tetragonal ordered Ba0.5Ca0.5NbO3 [No. 123] ([100] axis strained uniaxially by +2.25%) was studied in PBEsol, where its density of states within about 0.2 eV of the Fermi energy equals 0.243 states/eV per atom, its energy relative to the unstrained structure equals 5.195 meV/atom and its uniaxial stress (tension positive) equals 5.742 GPa. Within PBE, tetragonal ordered NaIn0.5Al0.5Cl3 [No. 123] is found to have a density of states within about 0.2 eV of the Fermi energy of 0.144 states/eV per atom. B1 HfN was studied in PBE, where its density of states within about 0.2 eV of the Fermi energy equals 0.298 states/eV per atom, its mean Fermi velocity ⟨v_F⟩ equals 11.15 10⁵ m/s, its Hill shear modulus equals 155.6 GPa, its isotropic Young's modulus in the Voigt–Reuss–Hill (VRH) scheme equals 392.1 GPa, its elastic stiffness coefficient c11 equals 599.3 GPa and its elastic stiffness coefficient c12 equals 109.2 GPa. As measured, it has a shear modulus of 202 GPa (cubic), a Young's modulus of 420 GPa (ceramic, 298 K, 5% porosity), a C11 of 679 GPa (295 K, neutron scattering) and a C12 of 119 GPa (rock salt). hexagonal PdCo [No. 187] was studied in PBE, where its density of states within about 0.2 eV of the Fermi energy equals 1.059 states/eV per atom, its mean Fermi velocity ⟨v_F⟩ equals 3.266 10⁵ m/s, its spin polarization ratio near the Fermi energy equals -74.55 % and its highest spin moment of any atom equals 2.047 μ_B. When PdCo (alloy, Fm-3m) is measured, the ordered moment is 2 μB (for Co, neutron diffuse scattering). BaFe2HfO6 [P4/mmm] was studied in PBEsol, where its density of states within about 0.2 eV of the Fermi energy equals 0.514 states/eV per atom, its spin polarization ratio near the Fermi energy equals -62.10 % and its highest spin moment of any atom equals 2.080 μ_B. Within PBEsol, HgSnN2 [R3m] (+2.4% uniaxial strain along [11-20], other dimensions held) is found to have a density of states within about 0.2 eV of the Fermi energy of 0.244 states/eV per atom, a mean Fermi velocity ⟨v_F⟩ of 1.912 10⁵ m/s, an energy relative to the unstrained structure of 3.972 meV/atom and a uniaxial stress (tension positive) of 3.559 GPa. Within optB88-vdW, Li2ScTaS4 [P2/m] (+3% uniaxial strain along [010], other dimensions held) is found to have a density of states within about 0.2 eV of the Fermi energy of 0.382 states/eV per atom. Within LDA, orthorhombic Al3CuRu4Nb2 [No. 38] (biaxially strained by +0.8% in the (010) plane) is found to have a density of states within about 0.2 eV of the Fermi energy of 0.511 states/eV per atom, an energy relative to the unstrained structure of 1.879 meV/atom and an avg. in-plane stress (+ = tension) of 2.658 GPa.